Q: What does r2SCAN meta-GGA give for SnSi2Ge3 in P3m1 (-0.5% biaxial strain in the (0001) plane)?
A: The length of lattice vector a is 4.032 Å, the c lattice constant is 9.992 Å, the volumetric mass density is 4.636 g cm⁻³, the average distance from each atom to its closest neighbor is 2.429 Å, the minimum distance from Si to its nearest neighbors is 2.381 Å and the maximum distance from Si to its first-shell neighbors is 2.450 Å.

Q: What does r2SCAN+rVV10 give for Sn5Ge3O8 in Imm2 (ε_biax = +1.5% in the (001) plane)?
A: The length of lattice vector a is 5.300 Å, the unit-cell parameter b is 5.317 Å, the c lattice constant is 18.41 Å, the volumetric mass density is 6.014 g cm⁻³, the average distance from each atom to its closest neighbor is 2.122 Å and the minimum distance from Ge to its nearest neighbors is 2.073 Å.

Q: What does PBE+D3(BJ) give for WS2 in P63/mmc (ε_biax = -2% in the (0001) plane)?
A: The length of lattice vector a is 3.091 Å, the c lattice constant is 12.22 Å, the volumetric mass density is 8.144 g cm⁻³, the average distance from each atom to its closest neighbor is 2.395 Å, the minimum distance from S to its nearest neighbors is 2.395 Å and the maximum distance from S to its first-shell neighbors is 2.395 Å.
As measured, unstrained WS2 (2H, P63/mmc) has a = 3.153, c = 12.323 Å (X-ray diffraction). As measured, unstrained WS2 (tungstenite, hexagonal, P63/mmc) has a density of 7.5 g/cm³ (283 K).

Task: estimate the rev-vdW-DF2 result for B8N7P in Fmm2.
Answer: length of lattice vector a 5.216 Å, unit-cell parameter b 13.25 Å, c lattice constant 9.035 Å, volumetric mass density 2.293 g cm⁻³ and average distance from each atom to its closest neighbor 1.487 Å

Task: estimate the r2SCAN meta-GGA result for TiSiO4 in C2.
Answer: length of lattice vector a 9.140 Å, unit-cell parameter b 5.084 Å, c lattice constant 9.051 Å, volumetric mass density 2.213 g cm⁻³, average distance from each atom to its closest neighbor 1.693 Å and lattice angle β of the conventional cell 92.94 deg

Q: What does PBE+D3(BJ) give for CuO in P63/mmc (at 1.5 GPa)?
A: The length of lattice vector a is 3.202 Å, the c lattice constant is 16.43 Å, the volumetric mass density is 5.435 g cm⁻³, the average distance from each atom to its closest neighbor is 1.849 Å, the minimum distance from Cu to its nearest neighbors is 1.848 Å and the maximum distance from Cu to its first-shell neighbors is 1.849 Å.
In experiments on CuO (tenorite, C2/c) at ambient pressure, the density is 6.4 g/cm³.

Q: What does r2SCAN meta-GGA give for ellisite (Tl3AsS3) (external pressure of 2 GPa)?
A: The length of lattice vector a is 9.466 Å, the c lattice constant is 6.925 Å, the volumetric mass density is 7.270 g cm⁻³, the average distance from each atom to its closest neighbor is 2.582 Å, the minimum distance from S to its nearest neighbors is 2.250 Å and the maximum distance from S to its first-shell neighbors is 2.250 Å.
Measurements on Tl3AsS3 (R3m) at ambient pressure find a = 9.571, c = 6.989 Å (single crystal, single-crystal diffraction). Measurements on Tl3AsS3 (ellisite, R3m) at ambient pressure find a density of 7.18 g/cm³ (calculated from X-ray cell).

Task: estimate the DFT (PBEsol) result for CdPbSSe in P4/mmm.
Answer: length of lattice vector a 4.052 Å, c lattice constant 5.830 Å, volumetric mass density 7.471 g cm⁻³ and average distance from each atom to its closest neighbor 2.865 Å

Task: estimate the DFT (PBE) result for In2PSb in R3m (-1.2% strain applied along the [1-100] axis).
Answer: length of lattice vector a 4.415 Å, c lattice constant 21.96 Å, volumetric mass density 5.098 g cm⁻³, average distance from each atom to its closest neighbor 2.652 Å, minimum distance from Sb to its nearest neighbors 2.789 Å and maximum distance from Sb to its first-shell neighbors 2.865 Å

Task: estimate the rev-vdW-DF2 result for W4Se3Te5 in P3m1 (ε_biax = +1.6% in the (0001) plane).
Answer: length of lattice vector a 3.501 Å, c lattice constant 27.22 Å, volumetric mass density 9.251 g cm⁻³, average distance from each atom to its closest neighbor 2.657 Å, minimum distance from W to its nearest neighbors 2.579 Å and maximum distance from W to its first-shell neighbors 2.740 Å

Q: What does DFT (PBE) give for TaNb3N4 in Pm (-0.5% uniaxial strain along [010])?
A: The length of lattice vector a is 5.665 Å, the unit-cell parameter b is 3.208 Å, the c lattice constant is 5.742 Å, the volumetric mass density is 8.206 g cm⁻³ and the average distance from each atom to its closest neighbor is 2.052 Å.

Q: What does DFT (PBE) give for NaGe2N3 in Cmc21?
A: The length of lattice vector a is 9.961 Å, the unit-cell parameter b is 5.850 Å, the c lattice constant is 5.190 Å, the volumetric mass density is 4.618 g cm⁻³, the average distance from each atom to its closest neighbor is 1.933 Å and the minimum distance from Ge to its nearest neighbors is 1.815 Å.
In the lab, NaGe2N3 (Cmc21) shows a = 9.866, b = 5.783, c = 5.122 Å (powder, time-of-flight neutron diffraction, on the paper's own axes).

Q: What does DFT (PBEsol) give for α-AlLiO2 in R-3m (ε_biax = -1.2% in the (0001) plane)?
A: The length of lattice vector a is 2.770 Å, the c lattice constant is 14.23 Å, the volumetric mass density is 3.474 g cm⁻³, the average distance from each atom to its closest neighbor is 1.948 Å, the minimum distance from Li to its nearest neighbors is 2.087 Å and the maximum distance from Li to its first-shell neighbors is 2.087 Å.
Experiment gives unstrained AlLiO2 (R-3m) a = 2.8, c = 14.216 Å (powder, X-ray diffraction). Experiment gives unstrained AlLiO2 (α, R-3m) a density of 3.4 g/cm³ (theoretical density).

Task: estimate the DFT (PBE) result for Ga2Mn3V3N2 in P-4m2.
Answer: length of lattice vector a 3.877 Å, c lattice constant 7.726 Å, volumetric mass density 6.935 g cm⁻³, average distance from each atom to its closest neighbor 2.083 Å, minimum distance from Ga to its nearest neighbors 2.670 Å and maximum distance from Ga to its first-shell neighbors 2.805 Å

Task: estimate the DFT (PBE) result for ScYLa2O6 in P3m1.
Answer: length of lattice vector a 3.777 Å, c lattice constant 11.76 Å, volumetric mass density 5.800 g cm⁻³ and average distance from each atom to its closest neighbor 2.294 Å

Task: estimate the DFT (PBE) result for GeSiO4 in Cmmm (+1.5% uniaxial strain along [100]).
Answer: length of lattice vector a 6.218 Å, unit-cell parameter b 6.214 Å, c lattice constant 2.786 Å, volumetric mass density 5.081 g cm⁻³, average distance from each atom to its closest neighbor 1.831 Å and minimum distance from O to its nearest neighbors 1.802 Å

Task: estimate the rev-vdW-DF2 result for GeBi3SbTe7 in P3m1 (-3% biaxial strain in the (0001) plane).
Answer: length of lattice vector a 4.236 Å, c lattice constant 24.65 Å, volumetric mass density 7.430 g cm⁻³, average distance from each atom to its closest neighbor 3.039 Å, minimum distance from Ge to its nearest neighbors 2.973 Å and maximum distance from Ge to its first-shell neighbors 2.980 Å

Q: What does r2SCAN meta-GGA give for WZrN2 in P-6 (ε_biax = -2% in the (0001) plane)?
A: The length of lattice vector a is 5.167 Å, the c lattice constant is 5.929 Å, the volumetric mass density is 11.01 g cm⁻³, the average distance from each atom to its closest neighbor is 2.082 Å, the minimum distance from Zr to its nearest neighbors is 2.103 Å and the maximum distance from Zr to its first-shell neighbors is 2.231 Å.

Task: estimate the DFT (PBEsol) result for Rh3Pt5 in I4/mmm (ε_biax = +0.5% in the (001) plane).
Answer: length of lattice vector a 5.499 Å, c lattice constant 7.679 Å, volumetric mass density 18.36 g cm⁻³, average distance from each atom to its closest neighbor 2.732 Å, minimum distance from Pt to its nearest neighbors 2.732 Å and maximum distance from Pt to its first-shell neighbors 2.750 Å

Q: What does DFT (PBE) give for Ga5NP2As2 in R3m?
A: The length of lattice vector a is 3.849 Å, the c lattice constant is 47.09 Å, the volumetric mass density is 4.736 g cm⁻³ and the average distance from each atom to its closest neighbor is 2.287 Å.

Task: estimate the r2SCAN meta-GGA result for MgTaNbO6 in P-421m.
Answer: length of lattice vector a 4.726 Å, c lattice constant 9.187 Å, volumetric mass density 6.379 g cm⁻³, average distance from each atom to its closest neighbor 1.989 Å, minimum distance from Ta to its nearest neighbors 1.977 Å and maximum distance from Ta to its first-shell neighbors 1.992 Å

Task: estimate the PBE+U result for Ag2CoF5 in C2/c.
Answer: length of lattice vector a 11.09 Å, unit-cell parameter b 5.624 Å, c lattice constant 7.782 Å and lattice angle β of the conventional cell 110.2 deg

Q: What does DFT (PBE) give for CrAl5 in P6322 (-0.75% biaxial strain in the (0001) plane)?
A: The length of lattice vector a is 4.793 Å, the c lattice constant is 8.786 Å, the volumetric mass density is 3.551 g cm⁻³, the average distance from each atom to its closest neighbor is 2.711 Å, the minimum distance from Cr to its nearest neighbors is 2.706 Å and the maximum distance from Cr to its first-shell neighbors is 2.767 Å.

Task: estimate the DFT (PBEsol) result for RuMo in P-6m2.
Answer: length of lattice vector a 2.739 Å, c lattice constant 4.402 Å, volumetric mass density 11.44 g cm⁻³ and average distance from each atom to its closest neighbor 2.710 Å